Simulation summary

* TaW₂ (I4/mmm, no. 139): PET-OMat-S (machine-learned potential) average volume per atom 16.8 Å³/atom
* NbVO₄ (Cmmm, no. 65), (001) biaxial strain, ε = +2.25%: PBEsol (remark: not the ground state) maximum local spin moment 0.938 μ_B, total energy per atom referenced to zero strain 11.22 meV/atom, mean in-plane stress (negative in compression) 7.278 GPa
* NaLiNb₂O₆ (R3, no. 146): MACE-MPA-0+D3(BJ) (machine-learned potential) average volume per atom 11.6 Å³/atom
* Ba₃B₂P₄ (P2₁2₁2₁, no. 19): PBE (remark: doubtful: it includes the strain energy of another functional's geometry) E_f -0.71 eV per atom
* TiO₂(B), uniaxial strain ε = +0.75% along [010]: vdW-DF-cx CBM effective mass 2.09 m_0; vs experimental value: unstrained TiO2 (anatase, I41/amd): electron mass 1 m_e (single crystal)
* B2 NiAl: PBE average volume per atom 12.1 Å³/atom; vs experimental value: volume 11.96 Å³/atom (diffraction)
* CaZnSi₂O₆ clinopyroxene: LDA average volume per atom 10.7 Å³/atom; vs experimental value: volume 11.18 Å³/atom (diffraction)
* YbS (Fm-3m, no. 225), at the lattice parameters of YbSe: HSE06+SOC calculated minimum direct energy gap 1.078 eV
* BaLaCuBO5 (P4bm), +4.5% shear strain between [001] and [100]: r2SCAN density of states within about 0.4 eV of the Fermi energy 0.098 states/eV per atom, total energy per atom referenced to zero strain 3.736 meV/atom, tangential stress 2.032 GPa
* Mo₄SSeTe₆ (Pm, no. 6), uniaxial strain ε = -0.5% along [010]: PBE+D3(BJ) hole effective mass mh* harmonically averaged over directions 1.410 m_0, total energy per atom referenced to zero strain 0.287 meV/atom, uniaxial stress σ (positive in tension) -0.726 GPa
* C14 SrMg2 (P63/mmc): r2SCAN (remark: doubtful: it includes the strain energy of another functional's geometry) E_f -0.11 eV per atom; vs experimental value: formation enthalpy -21.4 kJ/mol
* Pb2TiZrO6 (P4/mmm): r2SCAN E_f -2.62 eV per atom
* GeSb₂Te₄ (I-4m2, no. 119): SCAN calculated bandgap 0.00 eV
* NbCo₃ (Pm-3m, no. 221), at the lattice parameters of NbRu₃: SCAN density of states within about 0.2 eV of the Fermi energy 0.874 states/eV per atom, average Fermi velocity 2.220 10⁵ m/s, spin polarisation near the Fermi level 8.92 %, maximum local spin moment 1.253 μ_B
* MoSe₂, sheet, uniaxially strained in-plane by +1.2%, normal to a shortest lattice vector: GFN1-xTB (tight binding) total energy per atom referenced to zero strain 1.061 meV/atom, uniaxial stress (tension positive) 0.852 N/m
* NbVN₂ (Pmm2, no. 25): PET-OMat-S (machine-learned potential) (remark: without LO-TO splitting) highest Γ-point phonon frequency 654 cm^-1